Simulation summary

At the PBEsol level, a rhombohedral ordered PbS0.6Te0.4(11-20) slab (space group R-3m, No. 166) (8.6-Å-thick slab) shows a surface energy σ of 0.32 J m-2.

At the HSE06 level, HfTiO4 (space group I-4m2) shows a computed lowest direct bandgap of 3.908 eV.

According to PBE+D3(BJ), a nanosheet of monoclinic GaTe (space group C2/m, No. 12) (1-layer slab) has a valence band maximum below the vacuum level of 4.93 eV. Measurements on GaTe (C2/m) find an ionisation energy of 4.95 eV.

At the PBEsol level, a wurtzite AlN(10-10) slab (space group P63mc, No. 186) (10.8-Å-thick slab) shows a computed electronic band gap of 2.62 eV. In the lab, bulk AlN (P63mc) shows a band gap of 6.02 eV.

At the SevenNet-0 (machine-learned potential) level, orthorhombic Ag4Li4S3O (space group Imm2, No. 44) shows a formation enthalpy of -0.73 eV per atom.

At the PBEsol level, an orthorhombic CuAl2(001) slab (space group Immm, No. 71) (16.6-Å-thick slab) shows a work function Φ of 4.20 eV.

At the rev-vdW-DF2 level, the neutral Mo_i defect in monoclinic ordered MoS0.75Te1.25 (space group Pm, No. 6) (24-atom supercell) shows a largest displacement of a host atom of 0.242 angstrom.

According to HSE06, a nanosheet of Janus SnSSe (space group P3m1, No. 156) (4L) (remark: doubtful: the run may have ended in a false, metastable or unconverged electronic or spin state) has a computed electronic band gap of 1.23 eV. In experiments on SnSSe (alloy, P-3m1), the band gap is 1.59 eV (nanostructure, diffuse reflectance).

At the rev-vdW-DF2 level, a nanosheet of alpha-GeSe (space group Pnma, No. 62) (3L) shows a valence band maximum below the vacuum level of 4.71 eV. In the lab, GeSe (orthorhombic (GeS-type, Pnma)) shows an ionisation energy of 5.47 eV (photoemission).

At the PBEsol level, monoclinic ordered In0.5Ga0.5As (space group Cm, No. 8) shows a volume of 25.4 A^3/atom.

According to MACE-MPA-0+D3(BJ) (machine-learned potential), the neutral V_Cl defect (6-fold site) in MgLi6Cl8 Suzuki phase (30-atom simulation cell, with respect to the elemental phases) has a ΔE_f of 3.69 eV.

At the r²SCAN level, the (0001) surface of 4H-Ge (space group P63/mmc) (13.4 Å film, hydrogen-capped) shows a valence band maximum below the vacuum level of 4.42 eV.

At the LDA level, a nanosheet of BN shows a valence band maximum below the vacuum level of 6.15 eV.

At the PBE+D3(BJ) level, trigonal In8As3PSb4 (space group P3m1, No. 156) shows a computed electronic band gap of 0.00 eV.

According to PBEsol, a film with its surfaces parallel to the (111) planes of ZnLi (thickness ~14 Å, Cd replacing the outermost Zn atoms) has a DOS within ~0.2 eV of E_F of 0.425 states/eV per atom.

At the r2SCAN+rVV10 level, Pd (space group Fm-3m) shows a compression modulus of 199 GPa. When Pd (Fm-3m) is measured, the bulk modulus is 189 GPa (isothermal).